DFT results

## Li2BaNb2O7 in I4/mmm
r²SCAN results
formation energy from the elements: -2.97 eV atom⁻¹

## C4H7I2NTe2 in Cc
GGA-PBEsol results
atomic volume: 16.6 Å³/atom

## InSeBr in P6_3mc
PBEsol+D3 results
directional harmonic mean hole mass ⟨1/m_h*⟩⁻¹: 0.892 mₑ

## CdCoF5 (cadmium cobalt fluoride) in Immm, +3.6% shear strain between [010] and [001]
v2-sregTM results
net spin moment: 0.57 μ_B/atom

## Co2NiAl in P4/mmm
rev-vdW-DF2 results
DOS within ~0.2 eV of E_F: 1.233 states/eV per atom
average Fermi velocity: 1.879 10⁵ m/s
spin polarization near the Fermi level: -70.20 %
largest local magnetic moment (spin contribution): 1.275 Bohr magnetons

## C7H7N5O2S in P-1, at 3 GPa
OFR2 results
theoretical smallest direct gap: 3.530 eV

## Y2FeC (yttrium iron carbide) in Immm, no spin
AM05 results
DOS within ~0.4 eV of E_F: 0.912 states/eV per atom
relative energy vs. the run started from ferromagnetic order: 19.33 meV per Fe atom

## ZnBi2O6 (zinc bismuth oxide) in Pnnm, on the lattice of NiBi2O6
HSE results
theoretical smallest direct gap: 1.076 eV
optical transition energy (median): 3.168 eV
experiment: unstrained ZnBi2O6 (P42/mnm): optical gap = 1.7 eV (diffuse reflectance)

## C28H30O2S2 in P-1
HSE06+D3(BJ) results
remark: doubtful: the cell isn't fully relaxed; without LO-TO splitting
highest optical phonon frequency at Γ: 3227 cm-1

## VAg5 intermetallic in P2/m, at 6 GPa
r²SCAN results
DOS within ~0.4 eV of E_F: 0.449 states/eV per atom
largest local magnetic moment (spin contribution): 2.720 Bohr magnetons

## TiMoAs2 (titanium molybdenum arsenide) in Pmc2_1
r²SCAN results
atomic volume: 16.7 Å³/atom

## La2MnPt3As4 (lanthanum manganese platinum arsenide) in P-4m2, no spin
r²SCAN results
theoretical E_g: 0.00 eV

## MoP2 (molybdenum phosphide) in Cmc2_1
r²SCAN results
DOS within ~0.2 eV of E_F: 0.160 states/eV per atom
isotropic shear modulus μ (Hill approximation): 135.7 GPa
Hill-averaged Young's modulus: 325.9 GPa
relative energy vs. the C2/m polymorph: -35.26 meV atom⁻¹
Poisson's ratio (Hill): 0.201
isotropic aggregate V_P: 7.825 km s⁻¹

## Ge2H8N2 in P2_1/c, at 2 GPa
evGW0@r2SCAN results
theoretical smallest direct gap: 5.213 eV

## Cu4ZrS4 (copper zirconium sulfide) in I-42m
SevenNet-0 (machine-learned potential) results
formation energy from the elements: -0.56 eV atom⁻¹

## KBaAs (potassium barium arsenide) in P-62m, on the lattice of KBaSb
N12 results
remark: doubtful: the gap is so narrow that the bands may be crossed or inverted
theoretical E_g: 0.02 eV

## LaTaN2O in Fmmm, +3% uniaxial strain along [100], other dimensions held
r²SCAN results
theoretical smallest direct gap: 1.037 eV
experiment: unstrained LaTaN2O (alloy, Imma): band gap = 2.0 eV (optical measurement)

## V3Se4 (vanadium selenide) in P-1, +2.25% uniaxial strain along [100]
GGA-PBEsol results
distance from selenium to the furthest atom in its first coordination sphere: 2.718 Å
mean ε_trans: -0.454 %

## Rh3Co13 intermetallic in Cmm2, -1% biaxial strain in the (010) plane
GGA-PBEsol results
DOS within ~0.4 eV of E_F: 1.159 states/eV per atom
spin polarization near the Fermi level: -22.10 %
largest local magnetic moment (spin contribution): 1.663 Bohr magnetons
average in-plane normal stress (+ tensile, − compressive): -5.163 GPa

## U2Ni3Al intermetallic in P6_3/mmc, +1.6% uniaxial strain along [11-20]
GGA-PBEsol results
mean ε_trans: -0.484 %

## SiPd2 in I4/mmm, +3.38% shear strain between [100] and [001]
r²SCAN results
remark: doubtful
distance from palladium to the furthest atom in its first coordination sphere: 2.980 Å

## ZnIn4As4S in R3m
r²SCAN results
formation energy from the elements: -0.45 eV atom⁻¹

## CuGaP2Se6 in P-31c, on the lattice of AgGaP2Se6
HSE06+D3 results
theoretical E_g: 1.21 eV

## Rh2AgGe in Fm-3m
HSE results
DOS within ~0.2 eV of E_F: 0.303 states/eV per atom
average Fermi velocity: 6.561 10⁵ m/s

## Rb2Al2PbSn intermetallic in P4mm, on the lattice of Rb2In2PbSn
r²SCAN results
remark: doubtful
DOS within ~0.2 eV of E_F: 0.305 states/eV per atom

## GaAl3As2P2 in Pm, -4.5% uniaxial strain along [010], other dimensions held
SevenNet-0+D3(BJ) (machine-learned potential) results
E_strained − E_unstrained: 17.52 meV atom⁻¹
uniaxial stress (tension positive): -5.846 GPa

## In4GaSb2As3 in Cm, -0.5% biaxial strain in the (100) plane
GAM results
E_strained − E_unstrained: 0.489 meV atom⁻¹
average in-plane normal stress (+ tensile, − compressive): -0.419 GPa

## Ta3W2Mo3 intermetallic in Pmmm, +2% biaxial strain in the (001) plane
MACE-MPA-0 (machine-learned potential) results
E_strained − E_unstrained: 21.12 meV atom⁻¹
average in-plane normal stress (+ tensile, − compressive): 9.733 GPa

## TiIrSi in Pnma, +1% uniaxial strain along [001]
GGA-PBEsol results
atomic volume: 14.3 Å³/atom

## ScBiS3 (scandium bismuth sulfide) in R3c, -2% biaxial strain in the (0001) plane
r2SCAN+rVV10 results
conduction-band effective mass: 0.66 mₑ

## NaSbTe2 in C2/c
HSE results
atomic volume: 33.3 Å³/atom

## Ti2Cr2C3N in R-3m
r²SCAN results
a-axis lattice constant: 2.946 Å
length of lattice vector c: 28.77 Å
ρ: 5.751 g/cc
⟨d_NN⟩: 2.057 Å